Within MACE-MPA-0 (machine-learned potential), orthorhombic WCoCuAl (Pmm2) (remark: doubtful: it relaxed to a cell whose proportions differ from the given one's by over 8%; without LO-TO splitting) is found to have a top optical phonon of 305 cm⁻¹.
Within WC, rhombohedral CuAlC<sub>2</sub>O<sub>6</sub> (R-3) ((0001) biaxial strain, ε = -0.75%) is found to have a volume of 9 Å³ per atom.
Within WC, hexagonal Pd<sub>3</sub>AgCuIn (P-6m2) (at a pressure of 2.5 GPa) is found to have a density of states within about 0.2 eV of the Fermi level of 0.367 states/eV per atom.
rhombohedral InAlO<sub>3</sub> (R3c) ((11-20) biaxial strain, ε = -0.5%) was studied in PBEsol, where its lattice constant c equals 13.27 Å, its density equals 6.213 g/cm³, its mean distance to the nearest neighbour equals 1.931 Å, its shortest distance from O to its first shell of neighbours equals 1.887 Å, its longest distance from O to its first shell of neighbours equals 2.292 Å and its strain normal to the (11-20) plane equals 0.327 %.
monoclinic KVSe<sub>2</sub> (C2/c) was studied in MACE-MPA-0 (machine-learned potential) (remark: doubtful: it relaxed to a cell whose proportions differ from the given one's by over 8%; without LO-TO splitting), where its top optical phonon equals 277 cm⁻¹.
A two-dimensional structure of SnCdSSe was studied in HSE06 (remark: doubtful), where its ionization potential equals 4.1 eV.
CrNiTe2 (P-3m1) (+3% uniaxial strain along [11-20]) was studied in PBEsol, where its volume equals 19 Å³ per atom.
A sheet of SnO was studied in r²SCAN, where its ionization potential equals 5.7 eV.
Within PBE0, cubic Mg<sub>2</sub>ZrO<sub>4</sub> (Fd-3m) is found to have a calculated band gap of 6.8 eV.
Within HSE06@PBE, orthorhombic MgGeSb<sub>2</sub> (Pna2<sub>1</sub>) is found to have a calculated band gap of 0.9 eV.
Within PET-OMAD-S (machine-learned potential), CuCsClI (P4/mmm) is found to have a lowest optical phonon at the zone centre (negative if imaginary) of -132.0 cm⁻¹.
hexagonal CoIr (P6<sub>3</sub>/mmc) was studied in SevenNet-0 (machine-learned potential) (remark: not the ground state), where its volume equals 13 Å³ per atom.
InS (C2/m) (+0.5% biaxial strain in the (001) plane) was studied in PBE+D3(BJ), where its volume equals 23 Å³ per atom. Experimentally, unstrained InS (Pnnm) has a volume of 23.29 Å³/atom (diffraction).
hexagonal RuMoCN (P6<sub>3</sub>mc) was studied in PBEsol, where its density of states within about 0.2 eV of the Fermi level equals 0.756 states/eV per atom.
Within PBE, tetragonal CaPbHf<sub>2</sub>O<sub>6</sub> (P4/mmm) (remark: doubtful) is found to have an energy of formation of -2.8 eV per atom.
A two-dimensional structure of Hf<sub>2</sub>TiSnS<sub>8</sub> was studied in HSE06, where its ionization potential equals 6.8 eV.
trigonal AuAg<sub>2</sub>Sb (P3m1) was studied in PET-OMat-S (machine-learned potential) (remark: without LO-TO splitting), where its top optical phonon equals 145 cm⁻¹.
Within PBE, InGa3Sb4 (R3m) (at 4 GPa) is found to have a volume of 29 Å³ per atom.
Within GFN1-xTB (tight binding), rhombohedral ordered AlP<sub>0.5</sub>As<sub>0.5</sub> (R3m) is found to have an elastic constant C44 of 29.41 GPa.
Within MACE-MPA-0 (machine-learned potential), tetragonal titanium dioxide (TiO<sub>2</sub>) (P4<sub>2</sub>/nmc) is found to have a volume of 10 Å³ per atom. Experiment gives TiO2 (P42/mnm) a volume of 10.41 Å³/atom (diffraction).
trigonal PdCr<sub>2</sub>RuP<sub>4</sub> (P-3m1) was studied in PBE, where its volume equals 14 Å³ per atom.
Within PET-OMAD-S (machine-learned potential), orthorhombic HfZr<sub>2</sub>NbSi<sub>4</sub> (Pmmm) is found to have an energy of formation of -0.6 eV per atom.
Within LDA, tetragonal strontium lanthanum gallate (SrLaGaO<sub>4</sub>) (I4mm) (uniaxially strained by +2% along [110]) is found to have a calculated band gap of 3.3 eV.
trigonal bismuth disulfide (BiS<sub>2</sub>) (P-3m1) was studied in r2SCAN+D4 (remark: doubtful: it relaxed to a cell whose proportions differ from the given one's by over 8%), where its volume equals 25 Å³ per atom.
cubic potassium hexachloromolybdate(IV) (K<sub>2</sub>MoCl<sub>6</sub>) (Fm-3m) was studied in PBE, where its volume equals 27 Å³ per atom. When it is measured, the volume is 26.55 Å³/atom (diffraction).
Within r²SCAN, WN2 (P-6m2) is found to have a lowest optical phonon at the zone centre (negative if imaginary) of 564.9 cm⁻¹, a mean electronic relative permittivity of 13.24 and a long-wavelength refractive index (mean over directions) of 3.639.
trigonal In<sub>8</sub>Te<sub>2</sub>Se<sub>3</sub>S<sub>3</sub> (P3m1) was studied in PBE+D3(BJ), where its lattice constant a equals 4.042 Å, its lattice constant c equals 32.95 Å, its density equals 5.369 g/cm³ and its mean distance to the nearest neighbour equals 2.658 Å.
Within rev-vdW-DF2, orthorhombic germanium difluoride (GeF<sub>2</sub>) (P2<sub>1</sub>2<sub>1</sub>2<sub>1</sub>) ((100) biaxial strain, ε = +0.5%) is found to have a hole mass (harmonic mean over directions) of 2.442 m_e, an energy relative to the unstrained cell of -0.087 meV/atom and a mean in-plane stress, positive in tension of 0.157 GPa.
Within PBEsol, D022 NbGa<sub>3</sub> (at a pressure of 10 GPa) (remark: without LO-TO splitting) is found to have a top optical phonon of 279 cm⁻¹.
GeSi3C4 (Pm) was studied in GFN1-xTB (tight binding), where its density of states within about 0.2 eV of the Fermi level equals 0.353 states/eV per atom.
Within PBE, TaSi5C6 (P31m) is found to have a volume of 11 Å³ per atom.
orthorhombic PZT 50/50 (Pb<sub>2</sub>ZrTiO<sub>6</sub>) (Pmm2) ((001) biaxial strain, ε = +0.8%) was studied in PBEsol, where its energy relative to the unstrained cell equals 0.944 meV/atom and its mean in-plane stress, positive in tension equals 1.548 GPa.